Simulation summary

* WReTe₄ [P6̄m2], at 3 GPa: DFT-LDA DOS within ~0.2 eV of E_F 0.645 states/eV per atom
* Mo10Ge3Si3 [Fmm2]: DFT (PBEsol) DOS within ~0.4 eV of E_F 0.641 states/eV per atom
* magnesium carbonate [Pnma]: DFT (PBE) (remark: doubtful) hole effective mass (harmonic mean over directions) 4.849 mₑ
* thiospinel CoNi₂S₄, -2% biaxial strain in the (100) plane: DFT (PBE) atomic volume 15 Å3/atom
* La₂AgZn [P4/mmm]: SCAN DOS within ~0.2 eV of E_F 0.887 states/eV per atom, average Fermi velocity 3.293 10⁵ m/s
* MgZn₂SSe₂ [P3̄m1]: DFT (PBE) (remark: without LO-TO splitting) ω_max(Γ) 276 cm^-1
* marcasite-type FeP2 [Pnnm], +3% biaxial strain in the (001) plane: DFT (PBEsol) (remark: doubtful: the gap is so narrow that the bands may be inverted) hole effective mass (harmonic mean over directions) 3.709 mₑ
* YIn₂AlN₄ [I4̄m2]: PET-MAD-S 1.6 (machine-learned potential) (remark: without LO-TO splitting) ω_max(Γ) 579 cm^-1
* TiNbSi₄ [Amm2]: DFT (PBE) (remark: doubtful: it includes the strain energy of another functional's geometry) formation energy from the elements -0.5 eV per atom
* Ba2ScTaO6 [P4/mmm], -2.4% biaxial strain in the (001) plane: DFT (PBEsol) (remark: doubtful) average electron effective mass 0.42 mₑ
* SiO2 [Cc], -3% uniaxial strain along [100]: Tersoff (force field) atomic volume 16 Å3/atom; vs experiment: unstrained SiO2 (Cc): volume 14.74 Å³/atom (diffraction)
* rhombohedral lanthanum aluminum oxide: DFT (PBEsol) density 6.583 g/cm^3, average nearest-neighbor distance ⟨d_NN⟩ 2.016 Å, unit-cell parameter a 5.353 Å, c lattice constant 13.05 Å, average distance from the La site to its 3 nearest neighbors 2.482 Å; vs experiment: density 6.532 g/cm³ (perovskite, from unit-cell volume), a = 3.792 Å (pseudocubic perovskite, single crystal, pseudocubic cell)
* NiZnInSn [P3m1]: SevenNet-0 (machine-learned potential) polycrystalline shear modulus in the Voigt-Reuss-Hill approximation 18.19 GPa, aggregate Young's modulus Y (VRH) 50.50 GPa, elastic modulus C11 95.63 GPa, elastic modulus C12 62.56 GPa, elastic modulus C13 60.93 GPa, elastic modulus C33 124.1 GPa
* MnZn₃ [P4/mmm], +0.75% biaxial strain in the (100) plane: DFT (PBE) DOS within ~0.4 eV of E_F 0.437 states/eV per atom, highest spin magnetic moment among all atomic sites 2.813 μB, E_strained − E_unstrained 0.607 meV/atom, direction-averaged in-plane stress σ_ip (positive for tension) 1.355 GPa; vs experiment: unstrained MnZn3 (α): ordered moment 2.5 μB (for Mn, neutron diffraction)
* RuNbO4 [Cmmm], +2.4% biaxial strain in the (001) plane: MACE-MPA-0 (machine-learned potential) E_strained − E_unstrained 9.121 meV/atom, direction-averaged in-plane stress σ_ip (positive for tension) 5.162 GPa
* w-boron nitride [P6₃mc], -1.5% uniaxial strain along [0001]: r2SCAN meta-GGA minimum optical phonon frequency ω_min at the Γ point (imaginary modes negative) 489.0 cm^-1, direction-averaged optical dielectric constant 4.446; vs experiment: unstrained BN (phase not stated): electronic permittivity 4.5
* ScInN₂ [P3m1], +3.6% biaxial strain in the (0001) plane: GW (G₀W₀@PBE) calculated band gap E_g 1.5 eV
* beta-gallium monosulfide [P6₃/mmc]: PBEsol+D3 atomic volume 21 Å3/atom; vs experiment: volume 21.57 Å³/atom (diffraction)
* Mg2Zn2S3Se [P3m1]: DFT (PBEsol) calculated smallest valence-to-conduction band gap at the same k-point 1.785 eV
* BaCaNb₂O₆ [P4/mmm]: DFT (PBEsol) minimum optical phonon frequency ω_min at the Γ point (imaginary modes negative) -82.98 cm^-1
* Zn3CdS2SeTe [Cm], +0.5% biaxial strain in the (001) plane: r2SCAN meta-GGA atomic volume 24 Å3/atom
* titania [C222₁]: DFT (PBEsol) (remark: doubtful: it includes the strain energy of another functional's geometry) formation energy from the elements -3.0 eV per atom; vs experiment: TiO2 (phase not stated): formation enthalpy -944.7 kJ/mol (298 K)
* wurtzite SiGe: rVV10 (remark: doubtful: it includes the strain energy of another functional's geometry) formation energy from the elements 0.1 eV per atom
* Zn6S5Se [P3m1]: DFT (PBE) hole effective mass (harmonic mean over directions) 0.423 mₑ